Calculated properties

When SnP2S6 (space group No. 146) is calculated with OFR2, the cell parameter a is 6.027 Å and the length of lattice vector c is 19.792 Å. Experiment gives it a = 5.999, c = 19.424 Å (layered rhombohedral R3, hexagonal setting).
When LuPd3 (space group Pm-3m) is calculated with DFT (PBEsol), the cell parameter a is 4.018 Å. Measurements on it find a = 4.036 Å (diffraction).
When HfRh3 (space group No. 221) is calculated with PBE0, the cell parameter a is 3.904 Å. In experiments on HfRh3 (Pm-3m), a = 3.911 Å (Cu3Au type).
We ran r²SCAN0 on c-Zr3N4 (space group No. 220) and found that its cell parameter a is 6.747 Å. As measured, Zr3N4 (I-43d) has a = 6.74 Å (powder).
When CsCuS6 (space group No. 2) is calculated with revPBE (remark: it relaxed far from the starting structure), the cell parameter a is 8.140 Å, the length of lattice vector b is 13.097 Å, the length of lattice vector c is 11.648 Å, the angle between the b and c axes is 75.52 degrees, the β angle is 81.20 degrees and the lattice angle γ is 78.45 degrees.
When Ge is calculated with DFT-LDA, the cell parameter a is 5.622 Å. Measurements on Ge (Fd-3m) find a = 5.658 Å (diamond, table headed low temperature).
We ran vdW-DF2 on LaOs4Sb12 (space group No. 204) and found that its cell parameter a is 9.757 Å. In the lab, LaOs4Sb12 (Im-3) shows a = 9.308 Å.
When Pb3Bi2S6 (space group No. 63) is calculated with revTPSS, the cell parameter a is 4.097 Å, the length of lattice vector b is 13.400 Å and the length of lattice vector c is 20.788 Å. As measured, Pb3Bi2S6 (Cmcm) has a = 4.09, b = 13.58, c = 20.51 Å (diffraction, on the paper's own axes).
We ran r2SCAN meta-GGA on CaC2-type LuC2 and found that its cell parameter a is 3.586 Å and its length of lattice vector c is 6.042 Å. In the lab, it shows a = 3.563, c = 5.964 Å (diffraction).
When α-Bi2Mo3O12 is calculated with r²SCANh, the cell parameter a is 7.692 Å, the length of lattice vector b is 11.455 Å, the length of lattice vector c is 11.957 Å and the β angle is 114.69 degrees.
We ran rev-vdW-DF2 on argyrodite Ag8GeS6 (remark: it relaxed far from the starting structure) and found that its cell parameter a is 15.157 Å, its length of lattice vector b is 7.454 Å and its length of lattice vector c is 10.581 Å. As measured, it has a = 15.149, b = 7.476, c = 10.589 Å (diffraction, on the paper's own axes).
When L21 Ru2MnGa is calculated with vdW-DF-cx, the cell parameter a is 5.927 Å. Measurements on it find a = 5.992 Å (L21, 298 K).
We ran revTPSS on ThOTe (space group No. 129) and found that its cell parameter a is 4.134 Å and its length of lattice vector c is 7.540 Å. In experiments on it, a = 4.12, c = 7.56 Å (PbFCl type, X-ray diffraction).
When potassium red bronze (KMo3O9) is calculated with DFT-LDA, the cell parameter a is 13.888 Å, the length of lattice vector b is 7.622 Å, the length of lattice vector c is 6.281 Å and the β angle is 92.33 degrees.
We ran DFT (PBE) on Th7Rh3 (space group No. 186) and found that its cell parameter a is 10.048 Å and its length of lattice vector c is 6.305 Å. Experimentally, it has a = 10.02 Å (D10_2).
We ran HSE06 hybrid DFT on Lu5Sn3 (space group P63/mcm) and found that its cell parameter a is 8.757 Å and its length of lattice vector c is 6.397 Å.
We ran vdW-DF-cx on Rh and found that its cell parameter a is 3.788 Å. In the lab, it shows a = 3.8 Å (fcc).
We ran AM05 on EuAuSb (space group No. 194) and found that its cell parameter a is 4.665 Å and its length of lattice vector c is 8.075 Å. When it is measured, a = 4.669, c = 8.486 Å.
When Fe7C3 (space group No. 62) is calculated with rVV10, the cell parameter a is 4.537 Å, the length of lattice vector b is 6.884 Å and the length of lattice vector c is 11.784 Å. Measurements on it find a = 4.537, b = 6.892, c = 11.913 Å (diffraction, on the paper's own axes).
When tetragonal Mn2B (space group No. 140) is calculated with DFT (PBEsol), the cell parameter a is 5.011 Å and the length of lattice vector c is 4.072 Å. As measured, it has a = 5.148, c = 4.208 Å (CuAl2 type, X-ray diffraction).
When LaNiO2 (space group No. 123) is calculated with LAK, the cell parameter a is 4.016 Å and the length of lattice vector c is 3.403 Å. When it is measured, a = 3.958, c = 3.363 Å (infinite-layer tetragonal, 300 K, powder XRD).
When AgI (space group No. 216) is calculated with B3LYP, the cell parameter a is 6.769 Å. When it is measured, a = 6.499 Å (diffraction).
When orthorhombic SrH2 is calculated with revPBE, the cell parameter a is 6.444 Å, the length of lattice vector b is 3.902 Å and the length of lattice vector c is 7.370 Å. In the lab, it shows a = 6.382, b = 3.874, c = 7.322 Å (powder X-ray diffraction, on the paper's own axes).
When delafossite AgInO2 (space group No. 166) is calculated with r2SCAN meta-GGA, the cell parameter a is 3.285 Å and the length of lattice vector c is 18.943 Å. Measurements on it find a = 3.277, c = 18.887 Å (3-layer polytype, powder XRD).
When GdScS3 (space group Pnma) is calculated with optB88-vdW, the cell parameter a is 7.071 Å, the length of lattice vector b is 9.500 Å and the length of lattice vector c is 6.403 Å. In experiments on it, a = 7.036, b = 9.457, c = 6.383 Å (diffraction, on the paper's own axes).
We ran r2SCAN meta-GGA on K3SmGa3B12S12I (space group No. 182) and found that its cell parameter a is 12.941 Å and its length of lattice vector c is 9.318 Å. In experiments on it, a = 12.921, c = 9.318 Å (293 K, diffraction).
When Bi12GeO20 (space group No. 197) is calculated with RPBE, the cell parameter a is 10.511 Å. When it is measured, a = 10.146 Å (body-centred cubic).
We ran r2SCAN meta-GGA on NaSb (space group P21/c) and found that its cell parameter a is 6.783 Å, its length of lattice vector b is 6.338 Å, its length of lattice vector c is 12.471 Å and its β angle is 117.11 degrees. Measurements on NaSb (P21/c) find a = 6.8, b = 6.34, c = 12.48 Å (experimental cell quoted from Crystal Structures 1, on the paper's own axes).
We ran DFT (PBE) on filled skutterudite LaRu4P12 and found that its cell parameter a is 8.109 Å. Experiment gives it a = 8.06 Å (powder).
We ran vdW-DF-cx on α-SnSe (space group No. 62) and found that its cell parameter a is 11.472 Å, its length of lattice vector b is 4.170 Å and its length of lattice vector c is 4.384 Å. Measurements on it find a = 11.48, b = 4.15, c = 4.43 Å (orthorhombic Pnma layered, ceramic, 300 K, Pnma setting, XRD, on the paper's own axes).
We ran HSE06 hybrid DFT on Ba2YInTe5 (space group Cmc21) and found that its cell parameter a is 4.553 Å, its length of lattice vector b is 20.431 Å and its length of lattice vector c is 14.294 Å. Experiment gives it a = 4.514, b = 20.087, c = 14.093 Å (153 K, X-ray diffraction, on the paper's own axes).
When SbF3 (space group No. 40) is calculated with HSE06 hybrid DFT, the cell parameter a is 7.166 Å, the length of lattice vector b is 7.742 Å and the length of lattice vector c is 5.151 Å. Measurements on SbF3 (Ama2) find a = 7.26, b = 7.46, c = 4.95 Å (diffraction, on the paper's own axes).